First-principles data

## CsCl-type YCu
DFT-r2SCAN results
cell volume per atom: 20.8 A^3/atom

## La2O2(SO4) (space group C2/c)
revPBE+D3 results
cell volume per atom: 13.8 A^3/atom

## scacchite (manganese chloride)
HSE06+D3 results
remark: D3 may have made this false
cell volume per atom: 22.1 A^3/atom

## Ba2ZnV2O8 (space group P21/c)
AM05 results
cell volume per atom: 15.2 A^3/atom
experiment: volume = 15.12 Å³/atom (diffraction)

## inverse spinel NFO (space group Imma)
optB86b-vdW results
cell volume per atom: 10.1 A^3/atom

## Pb2NbO2(SeO3)2Cl (space group P21)
r²SCAN+D3 results
cell volume per atom: 16.4 A^3/atom
experiment: volume = 16.40 Å³/atom (293 K, diffraction)

## Sb5O7I (space group P21/c)
DFT-PBEsol results
remark: it relaxed far from the starting structure
cell volume per atom: 18.7 A^3/atom
experiment: volume = 19.20 Å³/atom (diffraction)

## Bi4O3(BO3)2 (space group P21/c)
r²SCANh results
cell volume per atom: 13.6 A^3/atom
experiment: volume = 13.55 Å³/atom (diffraction)

## Co3Al2Si3O12 (space group Ia-3d)
BEEF-vdW results
cell volume per atom: 9.7 A^3/atom
experiment: volume = 9.41 Å³/atom (diffraction)

## CsBiGeS4 (space group P21/c)
revPBE results
cell volume per atom: 34.1 A^3/atom
experiment: volume = 28.72 Å³/atom (153 K, diffraction)

## Mo (space group Im-3m)
r²SCAN0 results
cell volume per atom: 15.4 A^3/atom
experiment: volume = 15.58 Å³/atom (diffraction)

## PbFeO(BO3) (space group Pnma)
rVV10 results
cell volume per atom: 12.5 A^3/atom
experiment: volume = 12.39 Å³/atom (293 K, diffraction)

## cobalt triphosphide (space group Im-3)
HSEsol results
cell volume per atom: 13.7 A^3/atom
experiment: volume = 14.33 Å³/atom (diffraction)

## delafossite copper gallium oxide
BEEF-vdW results
cell volume per atom: 11.6 A^3/atom
experiment: volume = 11.32 Å³/atom (diffraction)

## B2 RhGa (space group Pm-3m)
r²SCANh results
cell volume per atom: 13.4 A^3/atom
experiment: volume = 13.55 Å³/atom (diffraction)

## AlB2-type yttrium diboride
rVV10 results
cell volume per atom: 12.2 A^3/atom
experiment: volume = 12.12 Å³/atom (diffraction)

## NaSmP2S6 (space group P21/c)
r²SCAN0 results
cell volume per atom: 22.2 A^3/atom
experiment: volume = 21.80 Å³/atom (diffraction)

## O3-LiVO2
revPBE results
cell volume per atom: 9.1 A^3/atom

## U3Si (space group I4/mcm)
rev-vdW-DF2 results
cell volume per atom: 19.0 A^3/atom
experiment: volume = 19.77 Å³/atom (diffraction)

## V2CAs MAX phase
revPBE results
cell volume per atom: 12.1 A^3/atom

## Nd3Ni13B2 (space group P6/mmm)
revTPSS results
cell volume per atom: 12.7 A^3/atom
experiment: volume = 13.14 Å³/atom (diffraction)

## fluorite-type lutetium dihydride (space group Fm-3m)
vdW-DF2 results
cell volume per atom: 11.1 A^3/atom
experiment: volume = 10.62 Å³/atom (diffraction)

## BiCu3S3 (space group P212121)
LAK results
cell volume per atom: 21.0 A^3/atom
experiment: volume = 19.26 Å³/atom (diffraction)

## CsLaP4O12 (space group P21)
DFT-r2SCAN results
cell volume per atom: 16.5 A^3/atom
experiment: volume = 16.23 Å³/atom (293 K, diffraction)

## L21 Ru2TiSi
optB88-vdW results
cell volume per atom: 13.5 A^3/atom

## hexaindium heptasulfide (space group P21/m)
DFT (LDA) results
cell volume per atom: 21.8 A^3/atom
experiment: volume = 22.86 Å³/atom (diffraction)

## magnesium aluminum oxide spinel (space group Fd-3m)
vdW-DF2 results
cell volume per atom: 10.0 A^3/atom
experiment: volume = 9.45 Å³/atom (diffraction)

## rock-salt silver(I) fluoride (space group Fm-3m)
OFR2 results
cell volume per atom: 14.6 A^3/atom
experiment: volume = 14.89 Å³/atom (diffraction)

## Na2MnGe2Se6 (space group I4/mcm)
revPBE results
cell volume per atom: 29.6 A^3/atom
experiment: volume = 26.19 Å³/atom (153 K, diffraction)

## Nowotny–Juza lithium zinc phosphide
r²SCAN+D4 results
cell volume per atom: 15.3 A^3/atom
experiment: volume = 16.08 Å³/atom (diffraction)

## full-Heusler Pd2MnSn
revPBE+D3 results
cell volume per atom: 15.7 A^3/atom
experiment: volume = 16.25 Å³/atom (diffraction)

## Sc3CrO6 (space group R-3)
rev-vdW-DF2 results
cell volume per atom: 11.3 A^3/atom